Computed values

Formula  Symmetry  Case  Functional  Volume [Å³ per atom]  measured
rock-salt HfN  Fm-3m  +2.4% uniaxial strain along [111]  DFT-PBEsol  11.5  unstrained HfN (Fm-3m): volume = 11.53 Å³/atom (diffraction)